w-BN (P63mc); HSEsol; computed energy gap: 6.39 eV [experiment: BN (phase not stated): band gap = 6.4 eV (300 K, indirect)]
Fe2O3 (R-3c), -1% uniaxial strain along [0001]; rigid-ion Morse (force field); strain-induced change in total energy: 0.754 meV per atom; uniaxial stress σ (positive in tension): -2.541 GPa
LuMn₄P₁₂ (Im-3, no. 204); PBE; largest local spin magnetic moment μ_spin: 1.310 μB
CsGeI₂Br (Pmm2, no. 25); PBE; computed energy gap: 1.42 eV
GaAl₆As₆Sb (R3m, no. 160); PBEsol (remark: doubtful: it includes the strain energy of another functional's geometry); heat of formation: -0.37 eV atom⁻¹
defect chalcopyrite HgAl₂Se₄, at a pressure of 2 GPa; PET-OMAD-S+D3(BJ) (machine-learned potential); volume: 23.1 A^3/atom [experiment: HgAl2Se4 (I-4) at ambient pressure: volume = 24.99 Å³/atom (diffraction)]
MgLa₂O₄ (I4/mmm, no. 139), +0.8% isotropic strain within the (001) plane; r2SCAN; cell length a: 3.919 angstrom; c: 12.45 angstrom; ρ: 6.359 g cm⁻³; average nearest-neighbor distance ⟨d_NN⟩: 2.132 angstrom; minimum first-shell distance around O: 1.960 angstrom; longest center-to-vertex distance in the O coordination polyhedron: 2.312 angstrom
Pd4Se (P-421c), on the lattice of Pd4S; PBEsol; electronic density of states near the Fermi level (within about 0.2 eV): 0.404 states/eV per atom
ordered Ge₀.₁₂₅Si₀.₈₇₅ (R3, no. 146); GFN1-xTB (tight binding); volume: 20.5 A^3/atom
Fe₂CoCu (P2/m, no. 10); LAK; computed energy gap: 0.00 eV
InAlPAs (Pmm2, no. 25), (001)-plane biaxial strain: +2.4%, cell clamped out of plane; PET-MAD-S 1.6+D3(BJ) (machine-learned potential); strain-induced change in total energy: 12.60 meV per atom; average of the two in-plane principal stresses (tension taken as positive): 3.361 GPa
Al2PAs (P3m1), at 2 GPa; PET-OMat-S (machine-learned potential); volume: 21.6 A^3/atom
L12 ZrIr3 (Pm-3m); PBE; ρ: 17.72 g cm⁻³; average nearest-neighbor distance ⟨d_NN⟩: 2.807 angstrom; cell length a: 3.970 angstrom; average distance from the Zr site to its 12 nearest neighbors: 2.807 angstrom [experiment: a = 3.943 Å (Cu3Au type)]
NiPb₃P₄ (I-42m, no. 121); MACE-MPA-0 (machine-learned potential) (remark: without LO-TO splitting); top zone-centre optical mode: 302 cm^-1
Co₂CuAl₂ (R-3m, no. 166), -2.4% isotropic strain within the (0001) plane; PET-OMat-S (machine-learned potential); strain-induced change in total energy: 12.43 meV per atom; average of the two in-plane principal stresses (tension taken as positive): -6.776 GPa
HgZn2Te3 (P63mc); MACE-MPA-0 (machine-learned potential); volume: 32.1 A^3/atom